3R-GaSe, free-standing 2D crystal, 1 layer / r²SCAN+D3(BJ) / cleavage energy Ecl 0.3 J/m2
TiSn2Se6 (R-3), neutral Sn-on-Se antisite, 36-atom cell, from the pure elements / PBE+D3(BJ) / E_form -0.5 eV
low quartz (SiO2) / Vashishta (force field) / atomic volume 13 Å³/atom; vs observed: volume = 12.56 Å³/atom (diffraction)
HfO2 (P42/nmc), (100) surface, 7.2 Å film / revPBE / calculated direct gap Eg,dir 3.871 eV; vs observed: bulk HfO2 (phase not stated): smallest direct gap = 5.9 eV
L12 Pd3Fe (Pm-3m), (111) surface, 9.0 Å film / DFT-PBE / average nearest-neighbor distance 2.639 Å / slab thickness between the outermost nuclei 6.760 Å / minimum interatomic distance 2.625 Å
hafnium platinum germanide (HfPtGe2) (Pmn2_1, no. 31), (010)-oriented surface, 11.5 Å film / DFT-PBEsol / WF 3.9 eV
AlBP2, sheet / DFT-r2SCAN / conduction band minimum below the vacuum level 3.5 eV
ordered Mg1.5Zn0.5SiO4 (P-3m1, no. 164) / vdW-DF / ΔHf -2.7 eV atom⁻¹
magnesium hafnium zirconium oxide (MgHfZrO5) (Amm2, no. 38) / MACE-MPA-0 (machine-learned potential) / atomic volume 14 Å³/atom
Bi, (11-20) slab, about 9 Å thick, with Sn for the outermost Bi / DFT-PBEsol / average nearest-neighbor distance 3.053 Å / geometric thickness (center to center of the outermost atoms) 6.463 Å / nearest-neighbour separation between a substitutional atom and the host film 3.053 Å
hafnium zirconium titanium nitride (HfZrTiN3) (P3m1, no. 156) / PW91 / density of states N(E) averaged over approximately EF ± 0.4 eV 0.338 states/eV per atom
LiAuO (I4/mmm), (100) surface, 13.8 Å film / r²SCAN+SOC / calculated band gap 0.0 eV
Fe-Pd-Pt compound Fe2Pd3Pt3 (Fmm2, no. 42) / DFT (LDA) (remark: doubtful: it includes the strain energy of another functional's geometry) / excess enthalpy over a mechanical mixture of Pmmm FePd3 and Pmmm FePt3 -35.37 meV/atom
gallium aluminum phosphide (Ga2AlP3), (010) slab, about 12 Å thick ({110} on the underlying cubic axes) / HSE06@PBE / E_vac − E_VBM 6.0 eV
lithium indium oxide (LiInO2) (I4_1/amd, no. 141), Ni substitutional on Li, under +1.2% of biaxial strain in the (001) plane, 10% Ni / PW91 (remark: doubtful: the moment doesn't fit the electron count, so bands are partly filled on this k-mesh) / total spin magnetic moment of the cell 1.37 μ_B / highest spin moment of any atom 1.278 μ_B
W2TiCN2 (P-6m2, no. 187), Mo substitutional on W, 1 in 8 / r²SCAN+rVV10 / ΔE_sub 0.0 eV
lutetium nitride (LuN) (Fm-3m, no. 225) / MACE-MPA-0 (machine-learned potential) / ΔHf -1.9 eV atom⁻¹; vs observed: formation enthalpy = -72.2 kcal/mol, or -1.57 eV/atom (NaCl type)
strontium tin titanium oxide (Sr3SnTi2O9) (Cmmm, no. 65) / DFT-PBEsol / ΔHf -3.0 eV atom⁻¹
ordered Ga0.5Al0.5Te (P3m1, no. 156), free-standing 2D crystal, 3 layers / HSE06@PBE / calculated band gap 1.4 eV
Zn4SeTe3 (R3m) / PBE+D3 / calculated width of the largest electronic gap close to EF 0.839 eV / calculated E_LUMO − E_HOMO 0.839 eV
ReCoB (Pnma), (100) surface, 11.1 Å film / SevenNet-l3i5 (machine-learned potential) / γ_surf 3.2 J/m2
Hf3S4Se2, P substituting for S (site 3 of 4) in a sheet, 1 in 12 / DFT-PBE / WF 6.2 eV
ordered Mg0.5Zn0.25Cd0.25WO4 (C2, no. 5) / DFT-PBEsol / ρ 7.413 g/cm3 / average nearest-neighbor distance 1.889 Å / a-axis length 9.516 Å / length of lattice vector b 11.52 Å / lattice parameter c 6.834 Å / conventional-cell β 133.2 deg
copper rhodium sulfide (CuRh2S4) (I4_1/amd, no. 141), neutral Cu vacancy defect, 28-atom cell, from the pure elements / revPBE (remark: doubtful: it includes the strain energy of another functional's geometry) / E_form 1.3 eV
WMoSe2Te2 (P3m1), neutral Te vacancy (next to 3 Mo), 24-atom cell / rev-vdW-DF2 (remark: doubtful) / total spin magnetic moment of the cell 0.120 μ_B / highest spin moment of any atom 0.038 μ_B
Al2MgS2Se2 (I4_1md, no. 109), neutral Al vacancy defect, 28-atom cell / DFT-PBEsol / average outward relaxation of the first-neighbor shell around the defect 0.105 Å / max. displacement of host atoms 0.308 Å
CaPbB4C4 (I422), (100) surface, 5.4 Å film / DFT-PBE / calculated direct gap Eg,dir 0.749 eV
cubic Co3O4, neutral H interstitial defect, 28-atom cell, O-rich / DFT-PBEsol (remark: doubtful) / E_form 1.3 eV
lautite (CuAsS) (Pnma, no. 62) / revTPSS / density of states N(E) averaged over approximately EF ± 0.4 eV 0.100 states/eV per atom
CuInO2 (P3m1), (11-20) surface, 6.9 Å film / r²SCAN+SOC / WF 4.7 eV
TiP-type ZrAs (P6_3/mmc, no. 194), neutral B interstitial defect, 32-atom cell, As-rich / DFT-r2SCAN / E_form 2.5 eV
palladium nickel silicide (PdNiSi2) (P2_1/m, no. 11), (010)-oriented surface, 10.1 Å film / DFT-r2SCAN / WF 4.8 eV